Computed values

When Sn2P2Te5 [P-3m1] is calculated with r2SCAN+rVV10, the lattice constant a is 4.146 Å, the lattice parameter c is 17.08 Å, the crystallographic density Dx is 6.120 g/cc and the average nearest-neighbour interatomic distance is 2.917 Å. We ran r²SCAN on CsCu2F3 [Immm] (remark: doubtful: two programs disagree under PBEsol) and found that its lattice constant a is 3.853 Å and its lattice parameter c is 11.39 Å. We ran r²SCAN on GaAl2P3 [I-4m2] (+1.2% [001] uniaxial strain) and found that its lattice constant a is 3.853 Å, its lattice parameter c is 16.57 Å, its crystallographic density Dx is 2.925 g/cc, its average nearest-neighbour interatomic distance is 2.369 Å, its minimum first-shell distance around Al is 2.368 Å and its maximum distance from Al to its first-shell neighbors is 2.372 Å. We ran r2SCAN+rVV10 on SnGeS2 [Pm] and found that its lattice constant a is 4.632 Å, its lattice parameter b is 3.766 Å, its lattice parameter c is 5.678 Å, its crystallographic density Dx is 4.567 g/cc, its average nearest-neighbour interatomic distance is 2.488 Å and its cell angle beta (conventional cell) is 110.3 deg. When LiO [P-62m] is calculated with r²SCAN, the lattice constant a is 5.307 Å, the lattice parameter c is 3.953 Å, the crystallographic density Dx is 2.371 g/cc and the average nearest-neighbour interatomic distance is 1.759 Å. Experimentally, LiO (P63/mmc) has a density of 2.3 g/cm³. We ran r²SCAN on Pt2AgCu5 [P4/mmm] and found that its lattice constant a is 3.857 Å, its lattice parameter c is 7.096 Å, its crystallographic density Dx is 12.83 g/cc and its average nearest-neighbour interatomic distance is 2.600 Å. When TaP [I41md] (-3.6% [001] uniaxial strain) is calculated with r²SCAN, the lattice constant a is 3.353 Å, the lattice parameter c is 11.00 Å, the crystallographic density Dx is 11.38 g/cc, the average nearest-neighbour interatomic distance is 2.502 Å, the minimum first-shell distance around P is 2.502 Å and the maximum distance from P to its first-shell neighbors is 2.534 Å. In the lab, unstrained TaP (NbAs type, I41md) shows a density of 10.9 g/cm³. In the lab, unstrained TaP (body-centred tetragonal, non-centrosymmetric, I41md) shows a = 3.32, c = 11.34 Å (single crystal, 300 K, x-ray diffraction). We ran r²SCAN on Ca3WO6 [C2/m] (+1.5% [100] uniaxial strain) and found that its lattice constant a is 9.862 Å, its lattice parameter b is 5.707 Å, its lattice parameter c is 5.673 Å, its crystallographic density Dx is 5.037 g/cc, its average nearest-neighbour interatomic distance is 2.037 Å and its minimum first-shell distance around O is 1.925 Å. When YSc2GaN4 [Cmmm] (-1.6% biaxial strain parallel to (001)) is calculated with r²SCAN, the lattice constant a is 6.236 Å, the lattice parameter b is 9.130 Å, the lattice parameter c is 3.236 Å, the crystallographic density Dx is 5.490 g/cc, the average nearest-neighbour interatomic distance is 2.227 Å and the minimum first-shell distance around Ga is 2.170 Å. We ran r²SCAN on InAl4PAs4 [R3m] and found that its lattice constant a is 4.043 Å, its lattice parameter c is 49.65 Å, its crystallographic density Dx is 3.922 g/cc and its average nearest-neighbour interatomic distance is 2.448 Å. When Mn3Sn [P4mm] is calculated with GGA-PBEsol, the lattice constant a is 3.822 Å, the lattice parameter c is 3.782 Å, the crystallographic density Dx is 8.523 g/cc and the average nearest-neighbour interatomic distance is 2.596 Å. When LaCo3Pd2 [Cmmm] (-2% [010] uniaxial strain) is calculated with r²SCAN, the lattice constant a is 5.562 Å, the lattice parameter b is 8.576 Å, the lattice parameter c is 4.090 Å, the crystallographic density Dx is 8.999 g/cc, the average nearest-neighbour interatomic distance is 2.528 Å and the minimum first-shell distance around Co is 2.343 Å. When MgCd2HgS4 [Pm] (-2.4% [001] uniaxial strain) is calculated with r²SCAN, the lattice constant a is 6.758 Å, the lattice parameter b is 4.191 Å, the lattice parameter c is 6.965 Å, the crystallographic density Dx is 4.865 g/cc, the average nearest-neighbour interatomic distance is 2.494 Å and the minimum first-shell distance around Mg is 2.446 Å. When tetragonal MnN (+1.5% [110] uniaxial strain) is calculated with r²SCAN, the lattice constant a is 2.990 Å, the lattice parameter c is 4.135 Å, the crystallographic density Dx is 6.196 g/cc, the average nearest-neighbour interatomic distance is 2.068 Å, the minimum first-shell distance around N is 2.068 Å and the maximum distance from N to its first-shell neighbors is 2.136 Å. As measured, unstrained MnN (I4/mmm) has a = 2.994, c = 4.175 Å (synchrotron powder X-ray diffraction). When Ca2PtAu [Amm2] is calculated with r²SCAN, the lattice constant a is 4.438 Å, the lattice parameter b is 3.978 Å, the lattice parameter c is 10.82 Å, the crystallographic density Dx is 8.207 g/cc and the average nearest-neighbour interatomic distance is 2.919 Å. We ran HSE06+D3 on SiCl3 [R-3] and found that its lattice constant a is 6.417 Å, its lattice parameter c is 21.26 Å, its crystallographic density Dx is 1.767 g/cc, its average nearest-neighbour interatomic distance is 2.028 Å, its minimum first-shell distance around Si is 2.028 Å and its maximum distance from Si to its first-shell neighbors is 2.028 Å. We ran r²SCAN on RuIrO4 [Cmmm] and found that its lattice constant a is 6.335 Å, its lattice parameter b is 6.341 Å, its lattice parameter c is 3.137 Å, its crystallographic density Dx is 9.417 g/cc, its average nearest-neighbour interatomic distance is 1.948 Å and its average distance between Ru and its 6 nearest neighbours is 1.971 Å. We ran GGA-PBEsol on Sc2InAlN4 [R-3m] (+2% [0001] uniaxial strain) and found that its lattice constant a is 3.131 Å, its lattice parameter c is 30.94 Å, its crystallographic density Dx is 5.458 g/cc, its average nearest-neighbour interatomic distance is 2.196 Å, its minimum first-shell distance around Al is 2.140 Å and its maximum distance from Al to its first-shell neighbors is 2.140 Å. We ran r2SCAN+D3(BJ) on Sr2TeBr2 [P-3m1] and found that its lattice constant a is 4.824 Å, its lattice parameter c is 8.703 Å, its crystallographic density Dx is 4.380 g/cc, its average nearest-neighbour interatomic distance is 3.129 Å and its average distance between Br and its 3 nearest neighbours is 3.068 Å. When half-Heusler ScPtSb is calculated with GGA-PBEsol, the lattice constant a is 6.313 Å, the crystallographic density Dx is 9.552 g/cc, the average nearest-neighbour interatomic distance is 2.734 Å and the average distance between Sc and its 4 nearest neighbours is 2.734 Å. Measurements on it find a = 6.312 Å (powder). When YNiB2 [Amm2] is calculated with r²SCAN, the lattice constant a is 3.828 Å, the lattice parameter b is 4.792 Å, the lattice parameter c is 5.944 Å, the crystallographic density Dx is 5.154 g/cc, the average nearest-neighbour interatomic distance is 1.967 Å and the minimum first-shell distance around Y is 2.722 Å. When Zr2ZnN [R-3m] is calculated with GGA-PBEsol, the lattice constant a is 3.251 Å, the lattice parameter c is 20.59 Å, the crystallographic density Dx is 6.920 g/cc and the average nearest-neighbour interatomic distance is 2.408 Å. When CaVZnF6 [P312] (+3.6% biaxial strain parallel to (0001)) is calculated with HSE, the lattice constant a is 5.543 Å, the lattice parameter c is 4.625 Å, the crystallographic density Dx is 3.649 g/cc, the average nearest-neighbour interatomic distance is 2.097 Å, the minimum first-shell distance around Ca is 2.313 Å and the maximum distance from Ca to its first-shell neighbors is 2.313 Å. When LaY3O6 [R3] is calculated with r²SCAN, the lattice constant a is 5.894 Å, the lattice parameter c is 15.16 Å, the crystallographic density Dx is 5.479 g/cc and the average nearest-neighbour interatomic distance is 2.252 Å.